Calculated properties

We ran HLE16 on the Rb₂PuCl₆ (10-10) surface (P-3m1) (12.5 Å film) and found that its E_vac − E_VBM is 7.6 eV. We ran r2SCAN on a neutral Si vacancy (site 2 of 3) in Zr2Pt3NiSi4 (P-4m2) (40-atom cell) and found that its mean outward relaxation of the nearest neighbours around the defect is -0.019 Å and its maximum host-atom displacement is 0.052 Å. We ran r2SCAN on ZrPdSi (Pnma) and found that its cell parameter a is 6.643 Å, its unit-cell parameter b is 3.893 Å and its c lattice constant is 7.616 Å. Measurements on ZrPdSi (Pnma) find a = 6.59, b = 3.89, c = 7.57 Å (quoted from experiment, on the paper's own axes). When Cr on the Zr site in zircon (ZrSiO₄) (1 in 6) is calculated with LDA, the net μ_spin per cell is 2 Bohr magnetons and the largest on-site spin moment is 1.980 Bohr magnetons. When the CsRbO₂Cl (010) surface (Cm) (4.9 Å film) is calculated with r²SCAN+D3(BJ), the WF is 4.1 eV. When a neutral Ti-site vacancy in TiMo₅Al₂ (P-4m2) (32-atom cell, from the pure elements) is calculated with PET-OMat-S (machine-learned potential), the E_f is 3.3 eV. When Mo₃S₂Se₄ (Cm) is calculated with MACE-MPA-0+D3(BJ) (machine-learned potential) (remark: without LO-TO splitting), the highest optical phonon frequency at Γ is 415 cm^-1. We ran N12-SX on the InGa₂Al₃P₆ (100) surface (C2) (5.9 Å film) and found that its E_vac − E_VBM is 6.0 eV. When the (10-10) surface of La3RhPt2Sn3 (P-62m) (6.6 Å film) is calculated with PET-MAD-S 1.6 (machine-learned potential), the surface energy σ is 1.1 J m-2. When the ordered Mg₀.₄Zn₀.₆S₀.₂Se₀.₈ (11-20) surface (R3m) (4.0 Å film) is calculated with PBEsol, the E_vac − E_VBM is 5.9 eV. When the GaAlNAs (110) surface (P222₁) (10.7 Å film) is calculated with HSEsol (remark: doubtful: this k-mesh is coarse for a metal), the E_vac − E_CBM is 4.5 eV. When Zr6N6TeS2 (P-31m) is calculated with WC (remark: doubtful: the gap is so narrow that the bands may be inverted), the harmonic average of the effective mass of holes over crystal directions is 0.410 m_e. We ran r²SCANh on HgZn₂Te₃ (Cm) and found that its calculated maximum gap around the Fermi energy is 1.420 eV and its calculated HOMO-LUMO gap is 1.420 eV. We ran r²SCAN+D3(BJ)-ATM on Ir on the Pd site (6-fold site) in MgPd₃O₆ (Cmmm) (1 in 12) and found that its net μ_spin per cell is 1 Bohr magnetons and its largest on-site spin moment is 0.508 Bohr magnetons. When the (010) surface of CdZn2S3 (Cc) (5.9 Å film) is calculated with PBEsol, the E_vac − E_VBM is 5.8 eV. When K₄SnPbSe₂Te₂ (Pm) is calculated with r2SCAN, the electron effective mass m* is 0.38 m_e.